UH12C8O6 (P-1): calculated and measured properties

Volume. Calculations give 8.85 Å³/atom with r²SCAN+rVV10. Experiment gives 9.39 Å³/atom (298 K, diffraction).